Calculated properties

crystal, symmetry, system, method, remark, result, experimental value
hexagonal Nb4RuAlC2, P-6m2, -, PET-OMat-S (machine-learned potential), -, K0 195 GPa, -
diamond (C), -, uniaxial strain ∥ [111]: +2.4%, r2SCAN, -, lowest zone-center optical phonon frequency (negative if imaginary) 1249 cm-1; average high-frequency dielectric constant 5.835; static refractive index n(0) averaged over directions 2.416; birefringence (ne − no) 0.073, "unstrained C (diamond, Fd-3m): electronic permittivity 5.5, refractive index 2.38 (293 K, optical); unstrained C (graphite, P63/mmc): size of the birefringence 0.5 (single crystal)"
orthorhombic BaSrLa2Pt8, Immm, same cell size and shape as BaSrLa2Au8, PBEsol, -, density of states N(E) averaged over approximately EF ± 0.4 eV 0.602 states/eV per atom, -
tetragonal IrAsO4, I41md, -, r2SCAN, without LO-TO splitting, highest-frequency Γ mode without LO–TO splitting 837 cm-1, -
cubic TiNbVW, F-43m, under 1.5 GPa, r2SCAN, -, lattice parameter along the a axis 6.319 Å; mass per unit volume 9.888 g cm⁻³; average distance from each atom to its closest neighbor 2.736 Å; minimum distance from W to its nearest neighbors 2.736 Å; longest center-to-vertex distance in the W coordination polyhedron 2.736 Å; ΔV/V0 -0.773 %, -
orthorhombic La2CuC, Immm, -, r2SCAN, -, formation energy from the elements -0.1 eV per atom, -
orthorhombic LaAuS2, Pnnm, -, r²SCAN+SOC, doubtful: it includes the strain energy of another functional's geometry, formation energy from the elements -1.6 eV per atom, -
rhombohedral La2MnNiO6, R-3, -, HISS, -, atomic volume 11 Å^3/atom, -
orthorhombic InSe, Pnnm, -, HSE06, -, theoretical energy gap 0.9 eV, InSe (phase not stated): band gap 1.2 eV
rhombohedral Hg3Sn2Se4Te, R3m, -, HSE03, doubtful, density of states N(E) averaged over approximately EF ± 0.2 eV 0.303 states/eV per atom, -
Ni6Au3Zn2Cu, C2/m, -, rev-vdW-DF2, -, theoretical energy gap 0.0 eV, -
trigonal BaLaZn2Sb2, P-3m1, -, HSE06, -, theoretical energy gap 0.0 eV, -
monoclinic Sr2PdTeO6, C2/m, -, PET-OMAD-S (machine-learned potential), -, "lowest zone-center optical phonon frequency (negative if imaginary) 107.1 cm-1; direction-averaged lattice contribution to the thermal conductivity at room temperature 5.565 W/mK; isotopically pure lattice thermal conductivity κ_pure at room temperature, averaged over x, y and z 5.591 W/mK", -
Y2In2Se5S, Cm, -, r²SCAN+D3(BJ), -, lowest zone-center optical phonon frequency (negative if imaginary) 30.50 cm-1, -
Heusler MgNi2In, -, -, HSE06, -, density of states N(E) averaged over approximately EF ± 0.2 eV 0.415 states/eV per atom; ⟨vF⟩ 8.357 10⁵ m/s, -
rhombohedral TaSe2, R-3m, -, LDA, -, density of states N(E) averaged over approximately EF ± 0.2 eV 0.510 states/eV per atom; ⟨vF⟩ 5.517 10⁵ m/s, -
In3GaP4, Pm, -, PBEsol, -, atomic volume 24 Å^3/atom, -
orthorhombic BaPdZn2Sn, Imm2, under 2 GPa, rev-vdW-DF2, -, density of states N(E) averaged over approximately EF ± 0.2 eV 0.425 states/eV per atom, -
Ta2Ru3Al, P4/mmm, -, mBEEF, -, atomic volume 15 Å^3/atom, -
tetragonal LaAg4Al2, I4/mmm, -, r2SCAN, -, basal-plane ρe-ph at room temperature 25.24 μΩ cm; phonon-induced electrical resistivity in the c direction at room temperature 19.84 μΩ cm; total EPC strength λ 0.421; mean free path of electrons at room temperature 7.312 nm, -
tetragonal Ca2WSeO8, I-4, -, PET-OMAD-S (machine-learned potential), -, polycrystalline transverse sound velocity 2.663 km/s; elastic-constant Debye temperature TD 381.6 K, -
tetragonal HfIr2Si2, I4/mmm, -, PBEsol, without LO-TO splitting, highest-frequency Γ mode without LO–TO splitting 591 cm-1, -
orthorhombic TaVNb2W2C6, Amm2, -, BEEF-vdW, -, density of states N(E) averaged over approximately EF ± 0.4 eV 0.493 states/eV per atom, -
BaMg3La2, P4/mmm, -, revTPSS, -, density of states N(E) averaged over approximately EF ± 0.4 eV 1.022 states/eV per atom, -
tetragonal Sc4CNO2, I4/mmm, -, HSE06, -, density of states N(E) averaged over approximately EF ± 0.2 eV 0.149 states/eV per atom, -
Ti2Cr, Cmcm, -1.2% uniaxial strain along [010], TPSS, -, density of states N(E) averaged over approximately EF ± 0.2 eV 1.345 states/eV per atom, -
tetragonal ZnIn2Se4, P-42m, -, vdW-DF3-opt1, -, atomic volume 27 Å^3/atom, ZnIn2Se4 (I-4): volume 26.60 Å³/atom (diffraction)
trigonal Pb2CdI6, P-31m, under 3 GPa, HISS+SOC, -, theoretical energy gap 2.4 eV, -
tetragonal Ti2W2CN, I-4m2, -, SevenNet-l3i5 (machine-learned potential), -, modulus of rigidity (Hill average) 81.58 GPa; isotropic Young's modulus in the Voigt–Reuss–Hill (VRH) scheme 214.7 GPa; second-order elastic constant C11 416.9 GPa; second-order elastic constant C12 144.2 GPa; second-order elastic constant C13 117.4 GPa; second-order elastic constant C33 235.7 GPa, -
hexagonal Mg2CaBN3, P63/mmc, biaxially strained by -1% in the (0001) plane, r2SCAN, -, "strain-induced change in total energy 1.744 meV atom⁻¹; average in-plane normal stress (+ tensile, − compressive) -2.001 GPa", -
Cs2SnGeF2Br4, Pm, -, LDA, doubtful: the cell and its end members may not have kept one structure, alloy formation enthalpy from the P21/m parent compounds CsSnFBr2 and CsGeFBr2 1.419 meV atom⁻¹, -
RuZnGaAl, F-43m, -, LDA, -, formation energy from the elements -0.2 eV per atom, -